DFT results

Q: What does r2SCAN+rVV10 give for Pb₂CdAs₂ [R-3m]?
A: The energy of formation is -0.08 eV per atom.

Q: What does DFT (r2SCAN) give for Sn₃In₂RuNb [Cm]?
A: The volume is 22.2 Å³ per atom.

Q: What does r2SCAN+rVV10 give for Sb₂SiS₅ [P2₁]?
A: The calculated least direct gap is 2.25 eV.

Q: What does DFT (r2SCAN) give for orthorhombic ZnSiN₂ [Pna2₁]?
A: The volume is 10.3 Å³ per atom.

Q: What does r2SCAN+U give for MnZnO₂ [Pna2₁]?
A: The gain of a spin spiral over the lowest collinear order is 0.0 meV per magnetic atom, the share of a twist's cost that competing couplings take away is 15 %, the angle from collinear of the spiral's nearest spins that turn is 0.00 ° and the twist of the spin spiral is 0 ° per nm.

Task: estimate the r2SCANh result for Li₂PoS₃ [C2/c].
Answer: calculated band gap 2.53 eV

Q: What does DFT (r2SCAN) give for CuCo2O4 [I41/amd]?
A: The shear modulus is 86 GPa and the Young's modulus is 229 GPa.

Task: estimate the r2SCAN+U result for ZrAlMnO₅ [Pbam].
Answer: calculated band gap 1.17 eV

Q: What does r2SCAN+U give for YNiNbO5 [P-1]?
A: The energy of formation is -2.92 eV per atom.

Task: estimate the r2SCAN+rVV10 result for V₃Nb₃S₈ [Pmm2].
Answer: volume 16.7 Å³ per atom

Q: What does r2SCAN+rVV10 give for ZnSO₃·5H₂O [P1]?
A: The energy of formation is -1.16 eV per atom.

Q: What does DFT (r2SCAN) give for Cu₂Ti [I4/mmm]?
A: The energy of formation is -0.12 eV per atom.

In experiments on VAg3O4 (C2/c), the volume is 14.58 Å³/atom (100 K, diffraction).
Task: estimate the DFT (r2SCAN) result for VAg₃O₄ [Pmn2₁].
Answer: volume 14.7 Å³ per atom

Task: estimate the r2SCAN+U+rVV10 result for V₈Al₂ScNa₂KSi₁₄O₄₆ [P1] (remark: the magnetic order is undecided).
Answer: net moment 0.05 μB per atom

Q: What does r2SCAN+rVV10 with independent particles and HSE06's gap, at long wavelengths give for TiMoO4F2 [P21/m] (gap: HSE06, wavelength: 589, thickness: 500)?
A: The long-wave refractive index by independent particles is 2.14 and the long-wave birefringence by independent particles is 0.174.

Q: What does DFT (r2SCAN) give for SrGeO₂ [P1]?
A: The energy of formation is -2.30 eV per atom.

Task: estimate the r2SCAN+rVV10 result for MnZrP₂S [I4/mmm].
Answer: volume 17.2 Å³ per atom

Task: estimate the hybrid DFT (HSE06) result for FeCN₃H₆S₂ [C2/c].
Answer: calculated band gap 2.84 eV

Q: What does DFT (r2SCAN) give for the (1 2 0) facet of AlGaN₂ [Pmc2₁]?
A: The surface energy is 2.17 J/m².

Task: estimate the DFT (r2SCAN) result for SnBiBaF₇ [Pca2₁].
Answer: calculated least direct gap 4.47 eV

Task: estimate the DFT-PBEsol result for the (0 4 1) facet of Zr₃O [Cmc2₁].
Answer: surface energy 1.86 J/m²

Q: What does diffusion Monte Carlo on cohesion (with LDA's fixed nodes, against r2SCAN) give for Be₄MgCN₂ [R-3m]?
A: The correction by diffusion Monte Carlo to the cohesive energy is -0.23 eV per atom.

Task: estimate the DFT (r2SCAN) result for Sc₃Ge [Cmcm].
Answer: volume 22.2 Å³ per atom

Q: What does DFT (r2SCAN) give for Ru₂O₃ [Pbcn]?
A: The volume is 10.1 Å³ per atom.